DFT results

We ran LDA on alpha-Ge and found that its longitudinal speed of sound in a polycrystal is 5.141 km/s, its transverse speed of sound in a polycrystal is 3.156 km/s and its elastic Debye temperature is 370.9 K. When it is measured, the longitudinal speed of sound is 5.41 km/s, the transverse speed of sound is 3.1 km/s (293 K) and the Debye temperature is 374 K (compiled low-temperature limit).

When Cu [Fm-3m] is calculated with MEAM (force field), the longitudinal speed of sound in a polycrystal is 4.856 km/s, the transverse speed of sound in a polycrystal is 2.399 km/s and the elastic Debye temperature is 352.3 K. Experimentally, it has a longitudinal speed of sound of 5.01 km/s (298 K), a transverse speed of sound of 2.325 km/s (polycrystal, 295 K) and a Debye temperature of 315 K (fcc, 298 K).

We ran r2SCAN on SnSiGeO6 [P1] and found that its longitudinal speed of sound in a polycrystal is 3.848 km/s, its transverse speed of sound in a polycrystal is 2.228 km/s and its elastic Debye temperature is 302.9 K.

We ran PET-OMAD-S (machine-learned potential) on NaCl-type SnAs and found that its longitudinal speed of sound in a polycrystal is 3.962 km/s, its transverse speed of sound in a polycrystal is 2.062 km/s and its elastic Debye temperature is 240.6 K. In the lab, it shows a Debye temperature of 235 K (calorimetric).

When half-Heusler ScAuSn [F-43m] is calculated with r2SCAN, the longitudinal speed of sound in a polycrystal is 4.362 km/s, the transverse speed of sound in a polycrystal is 2.401 km/s and the elastic Debye temperature is 282.2 K.

We ran PBEsol on cubic antiperovskite Ca3PbO (remark: doubtful) and found that its longitudinal speed of sound in a polycrystal is 4.752 km/s, its transverse speed of sound in a polycrystal is 2.926 km/s and its elastic Debye temperature is 342.0 K.

We ran WC on B1 PbSe and found that its longitudinal speed of sound in a polycrystal is 3.338 km/s, its transverse speed of sound in a polycrystal is 1.873 km/s and its elastic Debye temperature is 201.9 K. Measurements on it find a longitudinal speed of sound of 3200 m/s (300 K, ultrasonic pulse-echo), a transverse speed of sound of 1760 m/s (NaCl type) and a Debye temperature of 153 K (rock salt, ceramic, calorimetric, low-temperature heat capacity).

We ran PBEsol on cubic antiperovskite Ca3GeO [Pm-3m, no. 221] (remark: doubtful) and found that its longitudinal speed of sound in a polycrystal is 6.248 km/s, its transverse speed of sound in a polycrystal is 3.908 km/s and its elastic Debye temperature is 468.6 K.

When zinc-blende CdSe [F-43m] is calculated with PBE, the longitudinal speed of sound in a polycrystal is 3.494 km/s, the transverse speed of sound in a polycrystal is 1.674 km/s and the elastic Debye temperature is 180.7 K. When CdSe (P63mc) is measured, the longitudinal speed of sound is 3.57 km/s (single crystal, low temperature, resonant Brillouin scattering), the transverse speed of sound is 1.54 km/s (300 K) and the Debye temperature is 181.7 K (at 0 K).

When zincblende InAs is calculated with PET-OMat-S (machine-learned potential), the longitudinal speed of sound in a polycrystal is 3.974 km/s, the transverse speed of sound in a polycrystal is 2.219 km/s and the elastic Debye temperature is 237.5 K. In experiments on it, the longitudinal speed of sound is 4.2 km/s, the transverse speed of sound is 2.35 km/s and the Debye temperature is 248 K.

We ran PBEsol on the lithium aluminum gallium oxide Li3Al2GaO6 [C2/m, no. 12] and found that its longitudinal speed of sound in a polycrystal is 8.275 km/s, its transverse speed of sound in a polycrystal is 4.941 km/s and its elastic Debye temperature is 803.4 K.

We ran PET-MAD-S 1.6 (machine-learned potential) on the aluminum indium gallium phosphide Al2InGa3P6 [Cm, no. 8] and found that its longitudinal speed of sound in a polycrystal is 6.032 km/s, its transverse speed of sound in a polycrystal is 3.447 km/s and its elastic Debye temperature is 410.9 K.

We ran PBEsol on YLuO3 [C2/m] and found that its longitudinal speed of sound in a polycrystal is 5.272 km/s, its transverse speed of sound in a polycrystal is 2.499 km/s and its elastic Debye temperature is 357.1 K.

When AlIn3Ga2P2Sb4 [C2, no. 5] is calculated with PBEsol, the longitudinal speed of sound in a polycrystal is 4.203 km/s, the transverse speed of sound in a polycrystal is 2.327 km/s and the elastic Debye temperature is 253.0 K.

We ran LDA on rock-salt YP [Fm-3m] and found that its longitudinal speed of sound in a polycrystal is 6.298 km/s, its transverse speed of sound in a polycrystal is 3.770 km/s and its elastic Debye temperature is 447.1 K.

When Hf2ZrSnO8 [Pmmm] is calculated with PBEsol, the longitudinal speed of sound in a polycrystal is 6.683 km/s, the transverse speed of sound in a polycrystal is 3.569 km/s and the elastic Debye temperature is 512.4 K.

We ran PBEsol on the indium gallium aluminum phosphide In2GaAl2P5 [Cm, no. 8] and found that its longitudinal speed of sound in a polycrystal is 5.888 km/s, its transverse speed of sound in a polycrystal is 3.272 km/s and its elastic Debye temperature is 386.1 K.

We ran PET-OMat-S (machine-learned potential) on In4GaP2As3 [Imm2, no. 44] and found that its longitudinal speed of sound in a polycrystal is 4.334 km/s, its transverse speed of sound in a polycrystal is 2.453 km/s and its elastic Debye temperature is 270.5 K.

When Be2Zn3CdTe6 [P1] is calculated with PBEsol, the longitudinal speed of sound in a polycrystal is 3.891 km/s, the transverse speed of sound in a polycrystal is 2.133 km/s and the elastic Debye temperature is 236.9 K.

We ran LDA on the indium aluminum gallium sulfide In2AlGaS6 [R3, no. 146] and found that its longitudinal speed of sound in a polycrystal is 5.578 km/s, its transverse speed of sound in a polycrystal is 2.743 km/s and its elastic Debye temperature is 341.9 K.

When Zn4SeS3 [P-43m, no. 215] is calculated with PBEsol+D3(BJ), the longitudinal speed of sound in a polycrystal is 5.238 km/s, the transverse speed of sound in a polycrystal is 2.713 km/s and the elastic Debye temperature is 333.5 K.

We ran PBEsol on intermetallic YSc3Cu4 [Im-3m, no. 229] and found that its longitudinal speed of sound in a polycrystal is 5.075 km/s, its transverse speed of sound in a polycrystal is 2.687 km/s and its elastic Debye temperature is 344.9 K.

We ran PET-OMat-S+D3(BJ) (machine-learned potential) on InGaAl4As4Sb2 [Cm, no. 8] and found that its longitudinal speed of sound in a polycrystal is 4.819 km/s, its transverse speed of sound in a polycrystal is 2.679 km/s and its elastic Debye temperature is 301.6 K.

When Li4Zn4As3P [P-43m, no. 215] is calculated with PBE, the longitudinal speed of sound in a polycrystal is 5.085 km/s, the transverse speed of sound in a polycrystal is 3.124 km/s and the elastic Debye temperature is 397.6 K.